First-principles data

[DFT-PBEsol] (010) Pd4Au7 surface [P-1], film thickness 9.7 Å: computed energy gap = 0.0 eV
[DFT-HSE06] TiRh4Al5 [P4/mmm]: computed energy gap = 0.0 eV
[DFT-r2SCAN] (10-10) LaAuS2 surface [R-3m], film thickness 7.7 Å: computed energy gap = 0.3 eV
[DFT-HSE06] (010) Rh5Cu surface [C2/m], film thickness 5.6 Å: computed energy gap = 0.0 eV
[HSEsol] BaCaO2 [Pnma]: computed energy gap = 4.2 eV
[BEEF-vdW] Ba4ZrTa2RuO12 [R-3m]: computed energy gap = 1.0 eV
[DFT-HSE06] VCu2, film with its surfaces parallel to the (101) planes, thickness ≈ 10 Å, indexed as {331} in the underlying cubic cell: computed energy gap = 0.0 eV
[rSCAN] Ge3SnSi4 [Cm]: computed energy gap = 0.7 eV
[DFT-HSE06] HgC4N2H4Br2 [C2/m] (remark: doubtful: this method may have relaxed the cell to another structure than the given one): computed energy gap = 4.0 eV
[HISS+SOC] (100) RuGeSi surface [P4/nmm], film thickness 10.2 Å: computed energy gap = 0.0 eV
[DFT-PBEsol] ordered Sr2Mg0.5Zn0.5Sb2 [Cm]: computed energy gap = 0.6 eV
[HLE17] SiP [R3m]: computed energy gap = 1.3 eV; vs measured: SiP (Cmc21): band gap 1.71 eV
[DFT-r2SCAN] Sr4HfTi3O11 [Pm]: computed energy gap = 0.0 eV
[vdW-DF3-opt2] (101) ordered Ba0.5Ca0.5 surface [P4/nmm], film thickness 8.3 Å: computed energy gap = 0.0 eV
[PBE0] CuAuB2S4 [P1]: computed energy gap = 2.6 eV
[DFT-HSE06] Ba2PtAl [R3m]: computed energy gap = 0.0 eV
[HISS] SrAg2Te2 [C2/c]: computed energy gap = 2.1 eV
[DFT-HSE06] Sr2NiMoO6 [Fm-3m]: computed energy gap = 2.9 eV; vs measured: Sr2NiMoO6 (I4/m): band gap 2.1 eV (nanostructure, optical absorption)
[mBEEF] Zr5IrGa2 [I4/mmm]: computed energy gap = 0.0 eV
[HSEsol] CoTeI [C2/m], isolated sheet, 3L: computed energy gap = 1.2 eV
[HISS] YNbSi [I4/mmm]: computed energy gap = 0.0 eV
[DFT-PBEsol] (11-20) BaZnSn surface [P6_3/mmc], film thickness 9.3 Å (remark: doubtful: the gap is so narrow that the bands may be crossed or inverted): computed energy gap = 0.1 eV
[vdW-DF2] VIr2 [I41/amd]: computed energy gap = 0.0 eV
[DFT-PBEsol] (100) YPd3Au4 surface [I4/mmm], film thickness 10.2 Å: computed energy gap = 0.0 eV